Computed values

- ordered Cd$_{0.8}$Hg$_{0.2}$S(11-20) slab [R3m], 6.3 Å film: DFT (PBE) calculated bandgap energy 1.52 eV
- Ge2BiSbTe5 [Cm], (010) surface, 9.1 Å film: DFT (r2SCAN) mean NN distance 2.781 Å, slab thickness d between the centres of the outermost atoms 6.119 Å, smallest interatomic separation 2.684 Å
- Mg$_{2}$AgAu [P4/mmm]: DFT (LDA) DOS near E$_{F}$ (about ±0.4 eV) 0.278 states/eV per atom
- GaAl$_{2}$PAs$_{2}$ [P3m1], neutral As vacancy (VAs) (next to 1 Al and 3 Ga), 24-atom cell, from the pure elements: DFT (r2SCAN) (remark: doubtful: it includes the strain energy of another functional's geometry) E$_{form}$ 3.64 eV
- Ti$_{3}$CN$_{2}$ [C2/m], neutral Ti vacancy (VTi) (site 3 of 4), 36-atom cell, from the pure elements: DFT (PBEsol) E$_{form}$ 5.70 eV
- Sr$_{2}$GaSbO$_{6}$ [I4/m], neutral O vacancy (VO) (4-fold site), 40-atom cell, from the pure elements: MACE-MPA-0 (machine-learned potential) E$_{form}$ 3.52 eV
- Ga [Cmce]: PET-OMAD-S (machine-learned potential) volume 19.1 Å^3/atom; vs experiment: volume = 19.59 Å³/atom (diffraction)
- ordered Hf$_{0.5}$Ti$_{0.5}$O$_{2}$(100) slab [Pmma], 3.9 Å film: DFT (r2SCAN) calculated min. direct gap 3.404 eV
- Zr$_{2}$CS MAX phase, neutral S vacancy (VS), 32-atom cell: DFT (r2SCAN) DOS near E$_{F}$ (about ±0.4 eV) 0.250 states/eV per atom
- Sn$_{3}$SSe$_{5}$, neutral Se vacancy (VSe) (site 1 of 5) in a sheet, 27-atom cell: HSEsol calculated max. energy gap near E$_{F}$ 0.951 eV, calculated occupied-unoccupied gap 0.951 eV
- ordered Sc$_{0.75}$Al$_{0.25}$N [P2$_{1}$/m]: DFT (PBEsol) smallest interatomic separation 2.094 Å
- In2AlAs3 [P3m1]: DFT (PBE) volume 27.5 Å^3/atom
- Na3In2CoO6 [C2/m], (010) surface, 9.4 Å film: hybrid DFT (HSE06) calculated bandgap energy 2.81 eV
- VWSi$_{4}$(110) slab [C2/m], 8.8 Å film: DFT (LDA) DOS near E$_{F}$ (about ±0.2 eV) 0.585 states/eV per atom
- L12 Fe$_{3}$Ga: DFT (PBEsol) lattice parameter a 3.598 Å, density ρ 8.456 g/cm³, mean NN distance 2.544 Å, smallest interatomic separation 2.544 Å; vs experiment: a = 3.701 Å (diffraction)
- MgZnI4 [P2/m]: PET-OMAD-S+D3(BJ) (machine-learned potential) wavenumber of the lowest-lying optical phonon at the Brillouin zone centre (negative if imaginary) 56.89 1/cm
- TaSiC2 [P63mc], Al substituting for Si, 1 in 8: DFT (LDA) DOS near E$_{F}$ (about ±0.4 eV) 0.322 states/eV per atom
- LaRu$_{2}$Si$_{2}$ [I4/mmm], Sb-for-Si substitution (SbSi), 25% Sb: rev-vdW-DF2 DOS near E$_{F}$ (about ±0.4 eV) 0.473 states/eV per atom
- HfSiTe [P4/nmm], neutral Hf vacancy (VHf), 24-atom cell, from the pure elements: r2SCAN+D3(BJ) E$_{form}$ 4.71 eV
- CrBr3 [R-3], sheet, 1 layer: rev-vdW-DF2 m$_{h}$* (harmonic average over directions) 3.930 m_0, largest local spin magnetic moment μ$_{spin}$ 2.904 μ_B
- zinc-blende GaSb [F-43m]: WC volume 29.2 Å^3/atom
- Mg₂AgCuAs₂(001) slab [P4̄m2, #115], t_film = 19.9 Å: vdW-DF2 workfunction 3.40 eV
- Ba2LaCu3O7 [Pmmm], neutral O vacancy (site 4 of 4), 26-atom cell, from the pure elements: MACE-MPA-0 (machine-learned potential) E$_{form}$ 2.42 eV
- InGa2Al3P6 [Cm]: DFT (PBEsol) volume 21.1 Å^3/atom